First-principles data

MgCd₂ZnS₄ in P3m1, neutral vacant Zn site (VZn), supercell of 32 atoms by PBE+D3(BJ) => calculated widest gap in the density of states around E_F 1.442 eV, calculated highest occupied to lowest unoccupied eigenvalue gap 0.034 eV
In₄Al₂As₃Sb₃ in P1, neutral vacant Sb site (VSb) (next to 4 In), 24-atom supercell, referenced to the pure elements by PBEsol => formation energy E_f 1.6 eV
(112̄0)-oriented BaCa₂S₃ surface in P3̄m1, film thickness 4.1 Å by HSE06@PBE => calculated minimum direct energy gap 3.735 eV
(111)-oriented L12 TiPt₃ surface in Pm3̄m, film thickness 11.3 Å by r²SCAN => mean distance to the closest neighbouring atom 2.669 Å, film thickness (nucleus to nucleus) 9.053 Å, shortest interatomic distance d_min 2.604 Å
YTaC₂ in R3̄m by LDA => incompressibility 236 GPa
Hf2S2SeTe in Pm, sheet, 1 layer by LDA => valence band maximum below the vacuum level 5.2 eV
NbW₂ReS₈ in Pmm2, Ta on the W site (TaW) (site 2 of 2), 1-in-4 replacement by PET-OMAD-S (machine-learned potential) (remark: doubtful: it includes the strain energy of another functional's geometry) => substitutional energy -0.4 eV
SnGe6Si in P3m1, neutral Ge vacancy (site 2 of 6), 32-atom cell, from the pure elements by PBEsol (remark: doubtful) => formation energy E_f 2.2 eV
(112̄0)-oriented Cd₂Zn₂S₃Te surface in P3m1, film thickness 10.1 Å by r²SCAN => valence band maximum below the vacuum level 5.4 eV
(110)-oriented β-yttrium pyrosilicate surface, film thickness 16.3 Å by r²SCAN => E_vac − E_CBM 1.7 eV
(010)-oriented Mo₃Al surface in Immm, film thickness 6.6 Å by PBE => surface energy σ 2.4 J m⁻²
(101)-oriented KFe₂As₂ surface in I4/mmm, film thickness 7.2 Å by PW91 => DOS near E_F (about ±0.2 eV) 0.788 states/eV per atom, spin polarization around the Fermi energy -55.15 %, largest atomic spin magnetic moment 2.147 μB
cassiterite (tin dioxide) by PBE => calculated widest gap in the density of states around E_F 0.631 eV, calculated highest occupied to lowest unoccupied eigenvalue gap 0.631 eV [expt.: band gap = 3.6 eV (bulk)]
WSeS (tungsten sulfoselenide) in Cm by PBE+D3(BJ) => average distance from S to its 3 nearest neighbors 2.405 Å, average distance from Se to its 3 nearest neighbors 2.539 Å
(101̄0)-oriented ScGaN₂ surface in R3̄m, film thickness 5.4 Å by HSE03 (remark: doubtful: the cells may differ in a second way, such as a distortion that only some of them made, so their differences needn't come from the stated change) => calculated minimum direct energy gap 1.500 eV
Ti2GeSiO8 in C2 by r²SCAN => hole effective mass (harmonic mean over directions) 2.105 m0, frequency of the highest optical mode at Γ in the computed cell 1099 cm⁻¹
18R-zinc sulphide by PBEsol => cell parameter a 3.789 Å, c-axis lattice parameter 55.77 Å [expt.: a = 3.822, c = 46.79 Å (SiC-type polytype, c = 46.79 A)]
Pd2Au in Immm, neutral Pd-on-Au antisite, 27-atom cell, Au-rich by PBEsol => formation energy E_f 0.2 eV
CoNi2Al3 in P-3m1 by PBEsol => DOS near E_F (about ±0.4 eV) 0.583 states/eV per atom
(101̄1)-oriented Au₄Ag surface in R3̄m, film thickness 7.6 Å by PBE => mean distance to the closest neighbouring atom 2.852 Å, film thickness (nucleus to nucleus) 7.230 Å, shortest interatomic distance d_min 2.844 Å
paraelectric SbSI in Pnma, Si substituting for Sb, 1 in 8 by r²SCAN+D3(BJ) => net magnetic moment of the simulation cell (spin only) 0.998 μB, largest atomic spin magnetic moment 0.267 μB
(110)-oriented rock salt barium sulfide surface in Fm3̄m, film thickness 6.7 Å by PET-OMat-S (machine-learned potential) => surface energy σ 0.7 J m⁻²
Ni3Sn2 in Pnma, (100) surface, 7.1 Å film by PBEsol => E_vac − E_F 4.6 eV
(010)-oriented Ga₂AlAs₃ surface in Imm2, film thickness 18.1 Å by PBEsol => valence band maximum below the vacuum level 5.1 eV
W₃MoSe₄Te₄ in Pm, neutral antisite Mo on the W sublattice (MoW) (next to 2 Se, 4 Te and 2 W), 24-atom supercell, referenced to the pure elements by LDA (remark: doubtful: it includes the strain energy of another functional's geometry) => formation energy E_f -0.4 eV
α-lead(II) fluoride in Pnma by HSE06@PBE => calculated band-gap energy 5.5 eV [expt.: PbF2 (CaF2 type, Fm-3m): band gap = 5.0 eV (approximate)]
Bi2Te3 in C2/m by PET-OMat-S+D3(BJ) (machine-learned potential) => V/N 34 Å^3/atom [expt.: Bi2Te3 (R-3m): volume = 33.95 Å³/atom (diffraction)]
(100)-oriented polar orthorhombic zirconium dioxide surface, film thickness 5.3 Å by PBE => surface energy σ 1.0 J m⁻² [expt.: ZrO2 (amorphous): mean surface energy = 0.7 J/m² (surface enthalpy, derived from calorimetric data)]
beta-HgS in F-43m by PBEsol => cell parameter a 5.883 Å, D_calc 7.588 g/cm3, mean distance to the closest neighbouring atom 2.548 Å, average distance from S to its 4 nearest neighbors 2.548 Å [expt.: a = 5.85 Å (zincblende, 300 K), density = 7.7 g/cm³ (zincblende, 300 K)]
In₃Sb₂As in P3m1 by HSE06+D3(BJ) => calculated band-gap energy 0.0 eV
Si₂GeO₆ in C222 by LDA => D_calc 2.879 g/cm3, mean distance to the closest neighbouring atom 1.621 Å, cell parameter a 5.111 Å, unit-cell parameter b 8.984 Å, c-axis lattice parameter 5.647 Å, average distance from Si to its 4 nearest neighbors 1.609 Å
Y2ScAlO6 in P-6m2, neutral H interstitial, 30-atom cell by SCAN => net magnetic moment of the simulation cell (spin only) 1 μB, largest atomic spin magnetic moment 0.285 μB